Calculated properties

TiTaWRh (space group F-43m) was studied in HSEsol, where its theoretical electronic band gap equals 0.00 eV.
Within DD-RSH-CAM, Li₂CdSnSe₂Te₂ (space group C2, #5) (in the unit cell of Li₂CdGeSe₂Te₂) is found to have a theoretical electronic band gap of 2.24 eV.
strontium hexafluoroplumbate(IV) (space group R-3m, #166) (in the unit cell of SrGeF₆) was studied in r²SCAN, where its theoretical electronic band gap equals 4.07 eV.
Within HSE06, CsPbCO₃F (space group P-6m2, #187) is found to have a theoretical electronic band gap of 4.70 eV. Experimentally, it has an optical gap of 4.15 eV (at an unstated temperature, by UV-visible diffuse reflectance).
Ba2HgO2Cl2 (space group C2/m) (on the lattice of Sr2HgO2Cl2) was studied in HSE06, where its theoretical electronic band gap equals 5.33 eV.
TiRu₇ (space group Fm-3m, #225) was studied in HSEsol, where its theoretical electronic band gap equals 0.00 eV.
Within LDA, ScRuCoIn (space group F-43m) is found to have a theoretical electronic band gap of 0.00 eV.
Within HISS, InAl₄P₄N (space group R3m, #160) is found to have a theoretical electronic band gap of 0.87 eV.
Within LDA, KNaTeCl₆ (space group P312, #149) is found to have a theoretical electronic band gap of 3.03 eV.
InAl₇N₅As₃ (space group Pm, #6) was studied in HSE06, where its theoretical electronic band gap equals 0.28 eV.
Ti₃Te (space group Pm-3m, #221) was studied in LDA, where its theoretical electronic band gap equals 0.00 eV.
Within RS-DDH, NaGaSTe (space group Cc, #9) (in the unit cell of AgGaSTe) is found to have a theoretical electronic band gap of 2.76 eV.
Within r²SCAN, Ga2SeTe2 (space group Imm2) (+2% biaxial strain in the (001) plane) is found to have a theoretical electronic band gap of 1.40 eV. Experimentally, unstrained Ga2SeTe2 (defect zincblende with ordered vacancy planes, F-43m) has a band gap of 1.22 eV (optical transmission and reflectance).
Si₅C (space group P3m1, #156) (under an applied pressure of 4 GPa) was studied in HSEsol, where its theoretical electronic band gap equals 0.00 eV.
Ti5Nb (space group Cmmm) was studied in HSE06, where its theoretical electronic band gap equals 0.00 eV.
WTiRh₆ (space group P-6m2, #187) was studied in HSE06, where its theoretical electronic band gap equals 0.00 eV.
Co₂PdNi₂ (space group C2/m, #12) was studied in PBEsol, where its theoretical electronic band gap equals 0.00 eV.
Within HLE17, GeSi4C5 (space group I-4) (on the lattice of SnSi4C5) is found to have a theoretical electronic band gap of 2.38 eV.
Within r2SCANh, PbCdSe2 (space group R-3m) (+2% uniaxial strain along [0001]) is found to have a theoretical electronic band gap of 1.14 eV.
Within HSE06, disilver carbonate (space group P2₁/m, #11) (under biaxial strain of +1.5% in the (010) plane, other dimensions fixed) is found to have a theoretical electronic band gap of 2.13 eV. When unstrained Ag2CO3 (monoclinic, P21/m) is measured, the band gap is 2.5 eV.
Within HSE06, Rb₂KIrF₆ (space group Fm-3m, #225) is found to have a theoretical electronic band gap of 4.66 eV.
Sc₃OsRuAu (space group I4/mmm, #139) was studied in PBEsol+DMFT, where its theoretical electronic band gap equals 0.00 eV.
Within evGW0@r2SCAN, ordered Mg₀.₂₅Zn₀.₇₅S₀.₅Se₀.₅ (space group R3m, #160) (+0.5% uniaxial deformation along [0001]) is found to have a theoretical electronic band gap of 3.07 eV.
K2Na2TiTe4 (space group C222) (-2% biaxial strain in the (100) plane) was studied in HSE06, where its theoretical electronic band gap equals 2.10 eV.